AgZn2GaO4 in I-42m by r²SCAN → formation energy -1.44 eV per atom
BaHgGeSe4 in Ama2 by r2SCAN+rVV10 → volume 29.9 Å³ per atom [experiment: volume 29.65 Å³/atom (153 K, diffraction)]
TeO2 in Fdd2 by HSEsol → net magnetic moment 0.00 μB per atom
Th2Pt2Au2InSn in P-3m1 by PBEsol → net magnetic moment 0.00 μB per atom
K2Cu3Se3 in P63/mcm by r2SCAN+rVV10, from the optical spectrum → plasma energy of the free electrons 2.91 eV
PaC in Fm-3m by r²SCAN → bulk modulus 180 GPa
HgSn6(111) surface in Cmcm by r2SCAN+rVV10 (remark: may be polar) → surface energy 0.63 J/m²
RhGa6 in Ccce, (111) surface by PBEsol → work function 4.32 eV